{"compound": "Pb2SeTe", "space_group": "R-3m, No. 166", "system": "constrained to the Hg2SeTe lattice", "method": "PBEsol", "remark": "doubtful", "density of states within about 0.2 eV of the Fermi energy [states/eV per atom]": 0.010}
{"compound": "ZnSiPAs", "space_group": "R3m, No. 160", "system": "-2% (0001) biaxial strain", "method": "SevenNet-l3i5 (machine-learned potential)", "V/N [Å3/atom]": 20.4}
{"compound": "AlN", "system": "+3.6% (0001) biaxial strain", "method": "r2SCAN", "E_strained − E_unstrained [meV atom⁻¹]": 37.55, "direction-averaged in-plane stress σip (positive for tension) [GPa]": 15.08}
{"compound": "layered LiTiS2", "space_group": "P-3m1", "method": "PBEsol", "density of states within about 0.2 eV of the Fermi energy [states/eV per atom]": 0.486, "⟨vF⟩ [10⁵ m/s]": 3.906}
{"compound": "SnO", "space_group": "Fm-3m", "method": "r2SCAN", "V/N [Å3/atom]": 16.2, "experiment": "SnO (P4/nmm): volume = 18.13 Å³/atom (296 K, diffraction)"}
{"compound": "TaVO4", "space_group": "Cmmm, No. 65", "method": "PW91", "density of states within about 0.2 eV of the Fermi energy [states/eV per atom]": 0.511, "electron spin polarization in an energy window around EF [%]": 96.42, "maximum spin magnetic moment on a single atom [Bohr magnetons]": 1.782}
{"compound": "Ba2SnTiO6", "space_group": "Fm-3m, No. 225", "system": "P = 3 GPa", "method": "PBEsol+SOC", "modulus of rigidity (Hill average) [GPa]": 109.0, "Hill Young's modulus EH [GPa]": 271.9, "elastic stiffness constant C11 [GPa]": 321.6, "elastic stiffness constant C12 [GPa]": 108.7, "elastic stiffness constant C44 [GPa]": 110.7}
{"compound": "alpha-GeTe", "space_group": "R3m", "method": "HSE06@PBE", "calculated E_gap [eV]": 0.65, "experiment": "optical gap = 0.5 eV"}
{"compound": "Ti3CoSi4", "space_group": "Pmmm, No. 47", "system": "P = 16 GPa", "method": "PBEsol", "density of states within about 0.2 eV of the Fermi energy [states/eV per atom]": 0.957, "maximum spin magnetic moment on a single atom [Bohr magnetons]": 0.000}
{"compound": "RhNi5Al6", "space_group": "P4/mmm, No. 123", "method": "MACE-MPA-0 (machine-learned potential)", "remark": "without LO-TO splitting", "highest-frequency Γ mode without LO–TO splitting [cm^-1]": 359}
{"compound": "Au2BrI", "space_group": "R3m", "method": "PBEsol", "remark": "without LO-TO splitting", "highest-frequency Γ mode without LO–TO splitting [cm^-1]": 150}
{"compound": "KNaSbNbO6", "space_group": "F-43m", "system": "-1.5% biaxial strain in the (110) plane", "method": "mBJ", "remark": "doubtful", "average electron effective mass [m₀]": 0.35}
{"compound": "GaAlAs2", "space_group": "Pmn2_1, No. 31", "method": "HSE06@PBE", "calculated E_gap [eV]": 1.64}
{"compound": "RuNbO4", "space_group": "Cmmm, No. 65", "method": "PET-OMat-S (machine-learned potential)", "V/N [Å3/atom]": 11.5}
{"compound": "Y2InN3", "space_group": "I4/mmm, No. 139", "method": "PET-OMAD-S (machine-learned potential)", "remark": "without LO-TO splitting", "highest-frequency Γ mode without LO–TO splitting [cm^-1]": 556}
{"compound": "Ba2BiTaO6", "space_group": "R-3", "method": "PBEsol", "remark": "doubtful", "reciprocal of the direction-averaged inverse hole effective mass [m₀]": 0.412}
{"compound": "K4Cd2CS2", "space_group": "P4/mmm", "system": "at 1.5 GPa", "method": "r2SCAN", "V/N [Å3/atom]": 25.3}
{"compound": "Y2Lu5GaN8", "space_group": "P4/mmm, No. 123", "method": "PBEsol", "modulus of rigidity (Hill average) [GPa]": 134.0, "Hill Young's modulus EH [GPa]": 321.6, "elastic stiffness constant C11 [GPa]": 360.9, "elastic stiffness constant C12 [GPa]": 79.91, "elastic stiffness constant C13 [GPa]": 90.83, "elastic stiffness constant C33 [GPa]": 362.1}
{"compound": "GaB5N6", "space_group": "P-62m, No. 189", "method": "LDA", "reciprocal of the direction-averaged inverse hole effective mass [m₀]": 0.885}
{"compound": "IrNi3Ge4", "space_group": "P2_1/m, No. 11", "method": "MACE-MPA-0 (machine-learned potential)", "remark": "without LO-TO splitting", "highest-frequency Γ mode without LO–TO splitting [cm^-1]": 261}
{"compound": "AgGaSSe", "space_group": "P-6m2, No. 187", "method": "PBE+D3(BJ)", "V/N [Å3/atom]": 23.4}
{"compound": "SnSi5C6", "space_group": "R3", "system": "-1.6% biaxial strain in the (0001) plane", "method": "PBEsol", "a-axis length [Å]": 5.378, "unit cell dimension c [Å]": 15.60, "crystallographic density Dx [g cm⁻³]": 4.223, "average nearest-neighbor distance [Å]": 1.885, "shortest Sn–neighbor distance in the first coordination shell [Å]": 2.094, "longest Sn–neighbour distance in the first coordination sphere [Å]": 2.099}
{"compound": "Na3Li3Cl4I2", "space_group": "P2/m, No. 10", "system": "+3% (100) biaxial strain", "method": "PBEsol+D3(BJ)", "calculated E_gap [eV]": 2.77}
{"compound": "ThGa2", "space_group": "I4_1/amd, No. 141", "system": "+1.6% (001) biaxial strain", "method": "r2SCAN", "strain perpendicular to the (001) plane [%]": -0.835}
{"compound": "CrVTe4", "space_group": "Imma, No. 74", "system": "P = 2 GPa", "method": "PBE", "density of states within about 0.4 eV of the Fermi energy [states/eV per atom]": 0.691, "electron spin polarization in an energy window around EF [%]": 54.98, "maximum spin magnetic moment on a single atom [Bohr magnetons]": 2.735}
{"compound": "CdCl2-type CoCl2", "system": "[11-20] axis strained uniaxially by -1.6%", "method": "vdW-DF-C09", "V/N [Å3/atom]": 18.3, "experiment": "unstrained CoCl2 (R-3m): volume = 21.09 Å³/atom (diffraction)"}
{"compound": "Au2Ag3Cu3", "space_group": "P4mm", "method": "PBEsol", "a-axis length [Å]": 3.956, "unit cell dimension c [Å]": 7.555, "crystallographic density Dx [g cm⁻³]": 12.76, "average nearest-neighbor distance [Å]": 2.659}
{"compound": "CdHgZn2S4", "space_group": "P3m1, No. 156", "system": "(0001) biaxial strain, ε∥ = -3%, ε⊥ = 0", "method": "MACE-MPA-0 (machine-learned potential)", "E_strained − E_unstrained [meV atom⁻¹]": 17.98, "direction-averaged in-plane stress σip (positive for tension) [GPa]": -4.422}
{"compound": "Mg5ZnS6", "space_group": "R3, No. 146", "method": "SevenNet-l3i5 (machine-learned potential)", "remark": "without LO-TO splitting", "highest-frequency Γ mode without LO–TO splitting [cm^-1]": 337}
{"compound": "cubic BaTiO3", "method": "PBEsol", "lowest zone-center optical phonon frequency (negative if imaginary) [cm^-1]": -186.5, "ε∞ (isotropic average)": 6.727, "directionally averaged long-wavelength refractive index": 2.594, "birefringence Δn (ne − no)": 0.000, "experiment": "refractive index = 2.4 (cubic perovskite, single crystal); BaTiO3 (P4mm): electronic permittivity = 5.8 (from n squared), size of the birefringence = 0.097 (single crystal, at 450 nm)"}
{"compound": "ScIn2GaO6", "space_group": "R3, No. 146", "method": "PBEsol", "V/N [Å3/atom]": 11.7}
{"compound": "W3MoS7Se", "space_group": "P3m1, No. 156", "system": "+2% (0001) biaxial strain", "method": "GFN1-xTB (tight binding)", "E_strained − E_unstrained [meV atom⁻¹]": 9.224, "direction-averaged in-plane stress σip (positive for tension) [GPa]": 4.103}